First-principles data

With GW (G₀W₀@PBE), we obtain for MgB2ZrO6 in R-3 a computed minimum direct energy gap of 6.840 eV.
With mBJ, we obtain for LiHTa2O6 in R3 (at 1.5 GPa) a computed minimum direct energy gap of 4.897 eV.
Calculations on SnSi3C4 in P-43m with HSE06@PBE yield a computed minimum direct energy gap of 2.553 eV.
Calculations on HfC in P6_3mc with DFT (PBEsol) yield a computed minimum direct energy gap of 0.651 eV.
With HSE06 hybrid DFT, we obtain for GeO2 in P6_422 (in the unit cell of TiO2) a computed minimum direct energy gap of 3.353 eV. Experimentally, unstrained GeO2 (rutile, P42/mnm) has a band gap of 4.68 eV (10 K, optical absorption).
With rSCAN, we obtain for Ni2SiO4 in Fd-3m (magnetic moments reversed on every other (001) plane) a computed minimum direct energy gap of 2.570 eV.
Calculations on InYCa2Se5 in Cmc2_1 with HSE06@PBE yield a computed minimum direct energy gap of 2.253 eV.
With r2SCAN meta-GGA, we obtain for WCa3O6 in R-3 a computed minimum direct energy gap of 3.771 eV.